Formula & Symmetry & Case & Theory & Remark & Result & lab value \\
\hline
DyCuAl3 & #107 & - & DFT-r2SCAN & - & shear modulus 53 GPa; elastic modulus 134 GPa & - \\
YBiTe3 & #160 & - & rev-vdW-DF2 & - & magnetic moment 0.00 μ_B/atom & - \\
Rb4LuBi(IO3)10 & #5 & - & r²SCANh & - & computed E_gap 4.38 eV & - \\
WOs3 & #194 & (0001) slab & r²SCAN+rVV10 & - & surface energy σ 3.34 J m-2 & - \\
4H-silicon carbide & #186 & (0001) slab & r²SCAN+rVV10 & may be polar & surface energy σ 4.53 J m-2 & SiC (phase not stated): mean surface energy 2.8 J/m² (ceramic) \\
YZrSn & #129 & - & r²SCAN+rVV10 & - & computed E_gap 0.00 eV & - \\
K2NiF4-type Sr2FeO4 & - & - & DFT-r2SCAN & the magnetic order is undecided & magnetic moment 0.55 μ_B/atom & - \\
alpha-calcium silicon nitride & - & - & DFT-HSE06 & - & computed E_gap 4.76 eV & optical gap 4.16 eV (orthorhombic, powder, diffuse reflection spectrum) \\
AgInS2 & Pna21 & - & DFT-HSE06 & - & computed E_g (direct) 1.61 eV; computed energy gap including spin-orbit interaction 1.61 eV & band gap 2.01 eV (10 K, photoluminescence), band gap 1.98 eV (300 K, polarized electroreflectance) \\
Zr2N2Se & P63/mmc & - & DFT-HSE06 & - & computed E_gap 1.14 eV & - \\
BaCu & P63/mmc & - & r²SCAN+rVV10 & - & volume 34.8 Å³ per atom & - \\
BeIn2GeN4 & #31 & - & r²SCAN+rVV10 & - & shear modulus 83 GPa; elastic modulus 213 GPa & - \\
CuCoS2 & #160 & - & r²SCAN+rVV10 & - & ρ 5.35 g/cc; energy relative to the most stable decomposition products 56 meV per atom; E_coh per atom 4.23 eV per atom & - \\
Y2AlGe3 & #62 & - & DFT-r2SCAN & - & bulk elastic modulus 78 GPa & - \\
zirconium trisulfide & #11 & - & r²SCAN+D4 & - & area-normalized exfoliation energy 16.1 meV/Å^2; exfoliation energy excluding the vdW contribution 5.08 meV/Å^2 & - \\
Y2SbS & Pnma & - & DFT-r2SCAN & - & surface energy γ of the lowest-energy face in its most stable termination 0.92 J m-2; Φ (lowest-energy face, lowest-energy termination) 3.25 eV & - \\